Calculated properties

compound & symmetry & case & experiment & functional & remark & result \\
\hline
InGa2NAs2 & Imm2 & - & - & DFT (PBEsol) & - & density of states N(E) averaged over approximately E$_{F}$ ± 0.2 eV 0.092 states/eV per atom \\
Mg$_{2}$BiS & R$\bar{3}$m, #166 & - & - & hybrid DFT (HSE06) & - & density of states N(E) averaged over approximately E$_{F}$ ± 0.2 eV 0.203 states/eV per atom; average Fermi velocity 9.851 10⁵ m/s \\
MnSb$_{2}$ (manganese diantimonide) & I4/mcm, #140 & - & MnSb2 (Pnnm): ordered moment 2.7 μB (for Mn, 4 K, powder neutron diffraction) & PBEsol+SOC & - & density of states N(E) averaged over approximately E$_{F}$ ± 0.2 eV 0.536 states/eV per atom; max. atomic spin moment m$_{s}$ 3.240 μB; highest atom-resolved orbital moment m$_{L}$ in absolute value 0.039 μB \\
WMo$_{2}$ & P4/mmm, #123 & keeping the TaMo$_{2}$ lattice & - & hybrid DFT (HSE06) & - & density of states N(E) averaged over approximately E$_{F}$ ± 0.2 eV 0.393 states/eV per atom \\
Hf4Zr & I4/m & - & - & DFT-LDA & - & density of states N(E) averaged over approximately E$_{F}$ ± 0.2 eV 1.518 states/eV per atom \\
CaAuMnSi$_{2}$ & I$\bar{4}$m2, #119 & - & - & N12 & - & density of states N(E) averaged over approximately E$_{F}$ ± 0.2 eV 0.749 states/eV per atom; spin polarization near the Fermi level -12.63 %; isotropic shear modulus μ (Hill approximation) 54.00 GPa; E$_{Hill}$ 135.3 GPa; elastic stiffness constant C$_{11}$ 141.9 GPa; elastic stiffness constant C$_{12}$ 42.74 GPa \\
YTaC$_{2}$ & R$\bar{3}$m, #166 & - & - & HSE12 & - & density of states N(E) averaged over approximately E$_{F}$ ± 0.2 eV 0.101 states/eV per atom \\
Sc$_{2}$SnSb & R$\bar{3}$m, #166 & - & - & LAK & - & density of states N(E) averaged over approximately E$_{F}$ ± 0.2 eV 0.404 states/eV per atom; average Fermi velocity 5.941 10⁵ m/s \\
YPtGe & P6$_{3}$mc, #186 & - & - & hybrid DFT (HSE06) & doubtful & density of states N(E) averaged over approximately E$_{F}$ ± 0.2 eV 0.495 states/eV per atom \\
MoCu$_{3}$ & P4/mmm, #123 & keeping the TaCu$_{3}$ lattice & - & DFT (r2SCAN) & - & density of states N(E) averaged over approximately E$_{F}$ ± 0.2 eV 0.690 states/eV per atom; average Fermi velocity 4.389 10⁵ m/s; direction-averaged Drude plasma frequency 6.045 eV; intraband plasma energy for polarisation parallel to the basal plane 6.402 eV; free-carrier plasma energy in the c direction 5.260 eV; (ρλ)_avg over directions 7.674 10⁻¹⁶ Ω m² \\
ZrTaZn$_{4}$ & F$\bar{4}$3m, #216 & - & - & DFT (r2SCAN) & - & density of states N(E) averaged over approximately E$_{F}$ ± 0.2 eV 0.909 states/eV per atom \\
La$_{2}$Si$_{2}$Te & R$\bar{3}$m, #166 & - & - & DFT (r2SCAN) & - & density of states N(E) averaged over approximately E$_{F}$ ± 0.2 eV 0.380 states/eV per atom; direction-averaged Drude plasma frequency 4.314 eV; intraband plasma energy for polarisation parallel to the basal plane 5.235 eV; free-carrier plasma energy in the c direction 1.020 eV; (ρλ)_avg over directions 19.77 10⁻¹⁶ Ω m²; ρλ perpendicular to the c-axis 13.52 10⁻¹⁶ Ω m² \\
MoPdGa & P-6m2 & - & - & r2SCAN+SOC & - & density of states N(E) averaged over approximately E$_{F}$ ± 0.2 eV 1.182 states/eV per atom; average Fermi velocity 2.459 10⁵ m/s \\
orthorhombic platinum monosilicide & Pnma, #62 & +6.75% [010]/[100] shear strain & - & AM05+SOC & - & density of states N(E) averaged over approximately E$_{F}$ ± 0.2 eV 0.262 states/eV per atom \\
PdAuIn$_{2}$ & P4/mmm, #123 & pressure: 15 GPa & - & hybrid DFT (HSE06) & - & density of states N(E) averaged over approximately E$_{F}$ ± 0.2 eV 0.208 states/eV per atom; average Fermi velocity 12.27 10⁵ m/s \\
RuCuIn & P4/nmm, #129 & - & - & DFT-LDA & - & density of states N(E) averaged over approximately E$_{F}$ ± 0.2 eV 0.631 states/eV per atom \\
211 MAX phase Hf$_{2}$AlC & - & keeping the Hf$_{2}$GaC lattice & - & DFT (PBEsol) & - & density of states N(E) averaged over approximately E$_{F}$ ± 0.2 eV 0.294 states/eV per atom \\
LaAgAs & P$\bar{6}$m2, #187 & - & - & DFT (r2SCAN) & - & density of states N(E) averaged over approximately E$_{F}$ ± 0.2 eV 0.740 states/eV per atom; average Fermi velocity 3.270 10⁵ m/s; direction-averaged Drude plasma frequency 3.226 eV; intraband plasma energy for polarisation parallel to the basal plane 3.273 eV; free-carrier plasma energy in the c direction 3.129 eV; (ρλ)_avg over directions 17.45 10⁻¹⁶ Ω m² \\
Be$_{2}$Au & Fd$\bar{3}$m, #227 & - & - & DFT (PBEsol) & - & density of states N(E) averaged over approximately E$_{F}$ ± 0.2 eV 0.129 states/eV per atom; direction-averaged Drude plasma frequency 6.020 eV; (ρλ)_avg over directions 14.90 10⁻¹⁶ Ω m² \\
Ti$_{4}$AlO$_{2}$S & P$\bar{6}$m2, #187 & - & - & HSE12s & - & density of states N(E) averaged over approximately E$_{F}$ ± 0.2 eV 0.402 states/eV per atom; isotropic shear modulus μ (Hill approximation) 120.5 GPa; E$_{Hill}$ 297.8 GPa; elastic stiffness constant C$_{11}$ 322.2 GPa; elastic stiffness constant C$_{12}$ 106.2 GPa; elastic stiffness constant C$_{13}$ 124.3 GPa \\
Zr$_{2}$Si (dizirconium silicide) & I4/mcm, #140 & - & - & AM05 & - & density of states N(E) averaged over approximately E$_{F}$ ± 0.2 eV 0.507 states/eV per atom \\
Ta3Tl & P4/mmm & at 4.5 GPa & - & GW (G₀W₀@PBEsol) & - & density of states N(E) averaged over approximately E$_{F}$ ± 0.2 eV 0.489 states/eV per atom; average Fermi velocity 3.944 10⁵ m/s \\
L12 yttrium trialuminide & - & - & - & hybrid DFT (HSE06) & - & density of states N(E) averaged over approximately E$_{F}$ ± 0.2 eV 0.256 states/eV per atom; average Fermi velocity 9.605 10⁵ m/s \\
CaYB$_{2}$O$_{6}$ & R$\bar{3}$, #148 & keeping the BaYB$_{2}$O$_{6}$ lattice & - & DFT (PBEsol) & doubtful: the average over energy may be far from the value at the Fermi level itself, and can even change the other way & density of states N(E) averaged over approximately E$_{F}$ ± 0.2 eV 0.789 states/eV per atom \\